Simulation summary

At the r²SCAN+U level, lithium cobalt oxide (LiCo3O6) [C2/m] shows an atomic volume of 9.9 Å³ per atom.
At the DFT (PBE) level, Bi2Te3 [Fddd] shows an atomic volume of 37.9 Å³ per atom. In the lab, Bi2Te3 (R-3m) shows a volume of 33.87 Å³/atom (diffraction).
According to r²SCAN+U+rVV10, vanadium chloride (VCl2) [Pbcm] has an atomic volume of 21.6 Å³ per atom.
At the r²SCAN+rVV10 level, Cs2CuBi [Cmcm] shows an atomic volume of 40.8 Å³ per atom.
At the DFT (r2SCAN) level, Cs2PaF7 [C2/c] shows an atomic volume of 18.4 Å³ per atom. Experiment gives it a volume of 18.07 Å³/atom (100 K, diffraction).
According to DFT (r2SCAN), rhodium silicide (RhSi) [P63/mmc] has an atomic volume of 14.6 Å³ per atom. As measured, RhSi (P21/c) has a volume of 13.04 Å³/atom (diffraction).
At the DFT (r2SCAN) level, cerium nickel carbide (CeNiC2) [Amm2] shows an atomic volume of 13.2 Å³ per atom.
According to hybrid DFT (HSE06), delafossite AgFeO2 [R-3m] has an atomic volume of 12.5 Å³ per atom. In the lab, AgFeO2 (R-3m) shows a volume of 12.39 Å³/atom (diffraction).
At the DFT (r2SCAN) level, the Hf-Ti-Al compound HfTi5Al3 [P-6m2] shows an atomic volume of 17.0 Å³ per atom.
According to DFT (r2SCAN), double perovskite Ba2CdWO6 [Fm-3m] has an atomic volume of 14.6 Å³ per atom.
According to DFT (r2SCAN), Yb2AlTaO6 [Fm-3m] has an atomic volume of 11.3 Å³ per atom.
At the r²SCAN+D4 level, yttrium bromide (YBr3) [Fddd] shows an atomic volume of 35.8 Å³ per atom.
At the DFT (PBE) level, ZnV2O4 [Fd-3m] shows an atomic volume of 10.7 Å³ per atom. In experiments on it, the volume is 10.62 Å³/atom (diffraction).
According to DFT (r2SCAN), the Mn-Pt-Sn compound Mn5PtSn2 [Amm2] has an atomic volume of 16.6 Å³ per atom.
According to r²SCAN+rVV10, ordered Mg0.25Zn0.75Te0.25S0.75 [Cm] has an atomic volume of 22.2 Å³ per atom.
According to DFT (PBEsol), sodium rhodium silicide (NaRh2Si2) [I4/mmm] has an atomic volume of 16.0 Å³ per atom.
At the hybrid DFT (HSE06) level, monoclinic YNiO3 perovskite shows an atomic volume of 10.5 Å³ per atom.
At the DFT (r2SCAN) level, Ti3SbH [P63/mmc] shows an atomic volume of 14.3 Å³ per atom.
At the r²SCAN+U level, cesium iron oxide (CsFe2O4) [P-1] shows an atomic volume of 15.5 Å³ per atom.
According to hybrid DFT (HSE06), La2SeS2 [Pnma] has an atomic volume of 26.1 Å³ per atom.
At the BEEF-vdW level, nickel silicide (Ni3Si) [Pm-3m] shows an atomic volume of 10.9 Å³ per atom.
According to hybrid DFT (HSE06), thallium mercury fluoride (TlHgF3) [Pm-3m] has an atomic volume of 19.0 Å³ per atom.
At the DFT (r2SCAN) level, lead mercury fluoride (PbHgF6) [P-6] shows an atomic volume of 13.4 Å³ per atom.
At the DFT (r2SCAN) level, wurtzite MgS [P63mc] shows an atomic volume of 22.7 Å³ per atom. In experiments on MgS (Fm-3m), the volume is 17.61 Å³/atom (diffraction).
At the DFT (PBE) level, tungsten manganese boride (WMn2B4) [Immm] shows an atomic volume of 8.5 Å³ per atom.
At the DFT (r2SCAN) level, AgCr2Se3Br [Ima2] shows an atomic volume of 22.6 Å³ per atom.
At the DFT (r2SCAN) level, barium zirconium nitride (BaZrN2) [R-3m] (treated as non-magnetic) shows an atomic volume of 15.9 Å³ per atom.
According to r²SCAN+rVV10, Li2CoBr2Cl2 [Imma] has an atomic volume of 21.0 Å³ per atom.
At the DFT (r2SCAN) level, MoSi2N4 [R3m] shows an atomic volume of 10.6 Å³ per atom.
According to DFT (PBEsol), manganese nickel germanide (MnNiGe) [F-43m] has an atomic volume of 13.8 Å³ per atom.
According to HSEsol, HfGeCl8 [P-1] has an atomic volume of 34.4 Å³ per atom.
At the r²SCAN+U level, manganese iron gallium oxide (MnFeGaO4) [Imma] shows an atomic volume of 10.8 Å³ per atom.